Simulation summary

| crystal | symmetry | system | experiment | method | volume [Å³/atom] |
|---|---|---|---|---|---|
| TiSe (titanium monoselenide) | No. 194 | +0.5% [0001] uniaxial strain | unstrained TiSe (P63/mmc): volume = 17.06 Å³/atom (diffraction) | DFT (r2SCAN) | 17.2 |
| Al1 In3 Se4 | No. 221 | - | - | AM05 | 23.6 |
| MgZn2Ga2O6 | R3m | - | - | SevenNet-l3i5 (machine-learned potential) | 11.5 |
| Al1 Cu1 Hg2 S3 Te1 | No. 1 | - | - | HISS+SOC | 23.6 |
| Ir1 Rh1 | No. 187 | - | - | AM05 | 13.7 |
| Mg2CdZnTe4 | R3m | - | - | DFT (r2SCAN) | 32.8 |
| Hg1 Pd1 Sc4 | No. 123 | - | - | DFT-PBEsol | 20.9 |
| Ca1 S3 Sn2 | No. 164 | - | - | hybrid DFT (HSE06) | 24.4 |